First-principles data

compound & space group & system & measured & theory & remark & result \\
\hline
ordered PbS$_{0.5}$Se$_{0.5}$ & P4/nmm & - & - & SevenNet-l3i5 (machine-learned potential) & - & formation energy -0.55 eV/atom \\
rutile SnO$_2$ & P4$_2$/mnm & uniaxial strain ∥ [001]: +1.5%, transverse dimensions constant & - & DFT (PBE) & - & lowest optical phonon at the zone centre (negative if imaginary) 117.9 cm⁻¹ \\
Cr$_2$ZrTiN$_4$ & Pmm2 & - & - & DFT-LDA & - & density of states within about 0.2 eV of the Fermi level 0.308 states/eV per atom; spin polarisation near the Fermi level -34.98 %; largest spin moment on one atom 2.041 μB \\
rock-salt GeSe & Fm$\bar{3}$m & - & GeSe (Pnma): volume = 22.57 Å³/atom (diffraction) & PET-OMat-S (machine-learned potential) & - & volume 22.8 Å³/atom \\
Na$_3$Mn$_2$SbO$_6$ & C2/m & - & - & r2SCAN meta-GGA & - & largest spin moment on one atom 4.520 μB \\
MgCdZnS$_3$ & P3m1 & - & - & PET-OMAD-S+D3(BJ) (machine-learned potential) & - & bulk modulus 67 GPa \\
CoNiSb$_6$ & C2/m & +2% (001) biaxial strain & - & PET-OMat-S (machine-learned potential) & - & energy relative to the unstrained cell 8.583 meV/atom; mean in-plane stress, positive in tension 2.766 GPa \\
GaAl3N4 & P-43m & -2% biaxial strain in the (001) plane & - & DFT (PBE) & - & density 4.010 g/cm³; mean distance to the nearest neighbour 1.902 Å; shortest distance from N to its first shell of neighbours 1.894 Å; longest distance from N to its first shell of neighbours 1.955 Å; strain normal to the (001) plane 2.014 % \\
PbCuPF & P4/mmm & - & - & DFT (PBEsol) & - & formation energy -0.55 eV/atom \\
LaYTa$_2$O$_8$ & P2 & - & - & r²SCAN+rVV10 & - & theoretical band gap 4.40 eV \\
ordered Ba0.5Sr0.5TiO3 & Amm2 & on the lattice of BaSrHf2O6 & - & PW91 & - & mean electron effective mass 1.14 m_e \\
Ba$_2$Ag$_2$PBi & P$\bar{6}$m2 & - & - & PBE+D3 & - & lowest optical phonon at the zone centre (negative if imaginary) 19.86 cm⁻¹ \\
SiSn & Pmma & +1.5% biaxial strain in the (001) plane & - & DFT (PBE) & without LO-TO splitting & highest zone-center phonon frequency 374 cm-1 \\
KAg$_2$AsO$_4$ & I$\bar{4}$2m & - & - & HSE06@PBE & - & theoretical band gap 1.73 eV \\
TaW3O8 & Pmmm & - & - & DFT-LDA & doubtful: it includes the strain energy of another functional's geometry & formation energy -2.50 eV/atom \\
MgCd2SeTe2 & P3m1 & - & - & WC & - & theoretical smallest direct gap 0.804 eV \\
Nb$_2$TiCrN$_4$ & P2/m & fixed Hf$_2$TiCrN$_4$ cell & - & DFT (PBEsol) & - & density of states within about 0.4 eV of the Fermi level 0.592 states/eV per atom; largest spin moment on one atom 2.361 μB \\
Y$_2$Bi$_2$Se$_3$Te$_3$ & Cm & -1.5% (100) biaxial strain & - & PBE+D3(BJ) & doubtful & mean electron effective mass 0.26 m_e \\
FeCo2Ni & P4/mmm & - & - & r2SCAN meta-GGA & - & density of states within about 0.2 eV of the Fermi level 0.727 states/eV per atom; mean Fermi velocity 4.063 10⁵ m/s; spin polarisation near the Fermi level -61.36 %; largest spin moment on one atom 2.974 μB \\
LaCu2 & P6/mmm & -0.5% biaxial strain in the (11-20) plane & - & DFT (PBEsol) & - & strain normal to the (11-20) plane 0.523 % \\
Cu$_2$WS$_2$Se$_2$ & - & 2D sheet, -0.8% in-plane biaxial strain & - & DFT (PBE) & doubtful & electron affinity 4.10 eV \\
Ti$_6$CN$_5$ & C2/m & +1.5% (100) biaxial strain & - & DFT (PBEsol) & - & density of states within about 0.4 eV of the Fermi level 0.372 states/eV per atom \\
Sr3CrFeO6 & R-3c & - & - & r2SCAN meta-GGA & - & net magnetic moment 0.18 μB/atom \\
Nb7Co6 & R-3m & +1.5% biaxial strain in the (0001) plane & - & DFT (PBE) & - & lattice constant a 5.047 Å; lattice constant c 25.78 Å; density 8.795 g/cm³; mean distance to the nearest neighbour 2.550 Å; shortest distance from Co to its first shell of neighbours 2.457 Å; longest distance from Co to its first shell of neighbours 3.039 Å \\